Within HSE, Al6TeO12 (No. 2) is found to have a volume of 9.8 A^3/atom. the bismuth zirconium oxide BiZrO4 (No. 2) was studied in r²SCAN, where its volume equals 13.3 A^3/atom. the cesium indium telluride CsInTe2 (No. 15) was studied in r²SCAN+rVV10, where its volume equals 42.9 A^3/atom. Measurements on it find a volume of 42.56 Å³/atom (293 K, diffraction). Within GGA-PBEsol, intermetallic TiVPt4 (No. 47) is found to have a volume of 14.6 A^3/atom. Within r²SCAN+rVV10, Hg2Zn3Se5 (Imm2) is found to have a volume of 24.8 A^3/atom. Within HSE, cesium magnesium fluoride (No. 194) is found to have a volume of 15.5 A^3/atom. Within r²SCAN, Li2Rh3As (P4/nmm) is found to have a volume of 12.4 A^3/atom. Within r²SCAN+rVV10, intermetallic AcZnIn (No. 186) is found to have a volume of 27.9 A^3/atom. Within r²SCAN+rVV10, cubic antiperovskite Sr3SiO is found to have a volume of 25.2 A^3/atom. In the lab, Sr3SiO (Pnma) shows a volume of 25.54 Å³/atom (diffraction). Within r²SCAN+rVV10, AgScP2Se6 (P-31c) is found to have a volume of 24.3 A^3/atom. Within r²SCAN, Ag2MnTeO6 (P-31c) is found to have a volume of 12.7 A^3/atom. the magnesium tungsten beryllium carbide Mg2WBe3C4 (No. 164) was studied in HSE, where its volume equals 9.9 A^3/atom.